Computed values

MgSnP2 (I-42d), uniaxial ε_[110] = +3.6%, ε_⊥ = 0 | HSE06 | calculated minimum direct energy gap: 1.866 eV
ScIn2AlN4 (Amm2) | HSE06 | calculated minimum direct energy gap: 2.352 eV
monoclinic wolframite ScNbO4, +2% uniaxial strain parallel to [001] | HSE06 | calculated minimum direct energy gap: 5.128 eV | ΔE vs. the undeformed cell: 3.223 meV/atom | applied uniaxial stress (σ > 0 for tension): 4.517 GPa [experimental value: unstrained ScNbO4 (monoclinic wolframite-type, P2/c): band gap 4.8 eV (powder, UV-vis diffuse reflectance)]
BN (F-43m), +3.6% uniaxial strain along [001], other dimensions held | PBEsol | calculated minimum direct energy gap: 8.453 eV [experimental value: BN (hexagonal (layered), P63/mmc): smallest direct gap 6.42 eV (film, 300 K, photocurrent excitation spectroscopy)]
InAlN2 (P3m1), (11-20) in-plane biaxial strain of +1% | PBEsol | calculated minimum direct energy gap: 0.820 eV [experimental value: Al0.5In0.5N (alloy, wurtzite, P63mc): optical gap 2.56 eV (film, sputtered on sapphire, degenerate n-type 10^20-10^21 cm-3, Burstein-Moss shifted)]
RhAsS (P213) | HSE06 | calculated minimum direct energy gap: 2.269 eV
HP-Bi2O3 (P31c), +1.6% biaxial strain in the (10-10) plane, other dimensions held | r²SCANh+SOC | calculated minimum direct energy gap: 2.730 eV | ΔE vs. the undeformed cell: 2.377 meV/atom | mean in-plane stress σ_∥ (positive = tensile): 1.364 GPa [experimental value: unstrained Bi2O3 (β, tetragonal, P-421c): band gap 2.58 eV]
RbBr3 (P-1), keeping the KBr3 lattice | B1WC | calculated minimum direct energy gap: 2.813 eV